First-principles data

Experiment gives Ga0.2Al0.8Sb (alloy, F-43m) a band gap of 1.49 eV (300 K, cast ingot, p-type 8.6e17 to 2.8e18 cm-3, optical).
Q: What does HSE06 give for ordered Ga0.2Al0.8Sb [I-4m2, tetragonal]?
A: The calculated direct band gap is 1.488 eV.

Experiment gives BaAl2B2O7 (R32) an optical gap of 6.19 eV.
Task: estimate the HSE06 result for BaAl2B2O7 [R32].
Answer: calculated direct band gap 4.234 eV

Task: estimate the DD-r²SCANH result for HfZrGe2O8 [I-4m2, tetragonal] ((100)-plane biaxial strain: +0.8%).
Answer: calculated band gap 7.3 eV

Task: estimate the DD-r²SCANH result for MgBeSn2P2As2 [P1] (+3% biaxial strain in the (001) plane, other dimensions held).
Answer: calculated band gap 1.4 eV

Q: What does HSE06 give for ordered GeS0.5Te0.5 [R-3m, rhombohedral]?
A: The mean atomic volume is 23 A^3/atom.

Task: estimate the HSE06 result for BaLaRh2Ge2 [P4mm, tetragonal] (remark: doubtful: it relaxed to a cell whose proportions differ from the given one's by over 8%).
Answer: bulk elastic modulus 32 GPa

As measured, unstrained WS2 (R3m) has a volume of 17.74 Å³/atom (diffraction).
Task: estimate the r²SCAN+D3(BJ) result for rhombohedral WS2 (+1.2% [1-100] uniaxial strain).
Answer: mean atomic volume 18 A^3/atom

Q: What does PET-OMAD-S (machine-learned potential) give for NbTa2C2 [R-3m, rhombohedral] (remark: without LO-TO splitting)?
A: The highest optical phonon frequency at Γ is 630 1/cm.